Calculated properties

* MgZnO2 [C2/m, No. 12]: LDA V/N 9 Å^3/atom
* MnFeCoNi [P4mm]: GGA-PBEsol V/N 10 Å^3/atom
* tetragonal BaC2 [I4/mmm]: CHGNet 0.3.0 (machine-learned potential) V/N 24 Å^3/atom
* Ru3Ga4 [C2/m, No. 12], (100) in-plane biaxial strain of -0.5%: PET-MAD-S 1.6 (machine-learned potential) V/N 16 Å^3/atom
* cubic Laves phase LaAl2: GGA-PBEsol V/N 22 Å^3/atom
* Hf2ZrSiO8 [P-4m2, No. 115], under 1.5 GPa: PET-OMat-S (machine-learned potential) V/N 11 Å^3/atom
* Li4Mg2PbSn [R-3m], +3% uniaxial strain along [0001]: GGA-PBE V/N 20 Å^3/atom
* BaCa4V5O15 [P1]: PBE+U V/N 12 Å^3/atom
* calcite CaCO3 [R-3c]: PET-MAD-S 1.6+D3(BJ) (machine-learned potential) V/N 12 Å^3/atom; vs experiment: volume 12.20 Å³/atom (diffraction)
* CoCu [P-6m2, No. 187], (11-20) in-plane biaxial strain of -2.4%: SevenNet-l3i5 (machine-learned potential) V/N 11 Å^3/atom
* Au3NbS2Te2 [Cmm2, No. 35]: GGA-PBE V/N 27 Å^3/atom
* K2TaNbO6 [Fm-3m, No. 225]: GGA-PBE V/N 13 Å^3/atom
* In2AsSb [P-4m2]: vdW-DF V/N 29 Å^3/atom
* PbZnI4 [P3m1, No. 156], (0001) in-plane biaxial strain of +1.2%: PBE+D3(BJ) V/N 37 Å^3/atom
* CuAu-type NaBi: GGA-PBE V/N 29 Å^3/atom
* InBAlN3 [Cm, No. 8]: GGA-PBE V/N 11 Å^3/atom
* HfSn2SiO8 [P2/m, No. 10]: SevenNet-l3i5 (machine-learned potential) V/N 11 Å^3/atom
* Ta2MoGa [Fm-3m]: LDA V/N 16 Å^3/atom
* NiPtAl6 [P-6m2, No. 187]: PET-OMat-S (machine-learned potential) V/N 16 Å^3/atom
* C2GeSi5 [Cmm2, No. 35]: GFN1-xTB (tight binding) V/N 16 Å^3/atom
* MgCdSSe [Pmm2, No. 25]: PET-OMat-S (machine-learned potential) V/N 26 Å^3/atom
* Cs2Ni4O7 [P-31m]: PBE+U V/N 14 Å^3/atom
* diamond-cubic Ge: LDA V/N 22 Å^3/atom; vs experiment: volume 22.64 Å³/atom (298 K, diffraction)
* cubic Cu3N, uniaxial [001] strain of -1.2%: PET-MAD-S 1.6 (machine-learned potential) V/N 13 Å^3/atom; vs experiment: unstrained Cu3N (Pm-3m): volume 13.87 Å³/atom (diffraction)